| formula | symmetry | system | theory | volume [Å3/atom] | observed |
|---|---|---|---|---|---|
| Ga3Co4Ge | R3, No. 146 | - | r2SCAN | 12.2 | - |
| KNbB2O6 | R-3m, No. 166 | - | r2SCAN | 12.6 | - |
| Rh4As3Te5 | R3, No. 146 | - | r2SCAN | 20.7 | - |
| Pb2TeO5 | C2/c | - | PBE | 15.5 | volume 14.66 Å³/atom (diffraction) |
| CsBi2F7 | P63/mmc | - | PBE | 19.2 | - |
| NbP | P63/mmc, No. 194 | non-spin-polarized | PBE | 16.0 | - |
| ReNb2TaS8 | Imm2, No. 44 | - | r²SCAN+rVV10 | 18.8 | - |
| Sm2O3 | P-3m1, No. 164 | - | r2SCAN | 14.7 | Sm2O3 (C2/m): volume 14.97 Å³/atom (diffraction) |
| δ-AlO2H | Pmn21, No. 31 | - | r²SCAN+U | 7.0 | volume 7.05 Å³/atom (diffraction) |
| Na4SrAs2 | R-3m | - | r²SCAN+rVV10 | 25.0 | - |
| vacancy-ordered double perovskite PtCs2Br6 | Fm-3m, No. 225 | - | r2SCAN | 35.0 | - |
| IO2F | Pnma, No. 62 | - | r²SCAN+D4 | 15.9 | - |
| CoTa2B2 | Immm, No. 71 | - | r2SCAN | 10.9 | - |
| AgRh3Zr8 | P4/mmm, No. 123 | - | r2SCAN | 19.8 | - |
| (NS2Cl2)2(S2O6) | P-1 | - | r²SCAN+D4 | 20.2 | - |
| RbCuHfTe3 | Cmcm | - | r2SCAN | 30.9 | - |
| U2KO6 | Fm-3m, No. 225 | - | r²SCAN+U | 16.8 | - |
| Be7Ir2Ta3 | R-3m, No. 166 | - | PBE | 12.0 | - |
| Al3SbTe3 | Cm | - | r²SCAN+rVV10 | 31.9 | - |
| half-Heusler BiCoHf | F-43m, No. 216 | - | r2SCAN | 19.4 | - |
| UO3 | P6/mmm, No. 191 | - | r²SCAN+U | 13.6 | UO3 (Pm-3m): volume 17.82 Å³/atom (diffraction) |
| CuLiS | Ibam, No. 72 | - | r²SCAN+rVV10 | 15.1 | - |
| V2Cr2O7 | P-1, No. 2 | - | r²SCAN+U | 10.0 | - |
| Cs3SbTe4 | I-43m | - | r2SCAN | 49.3 | - |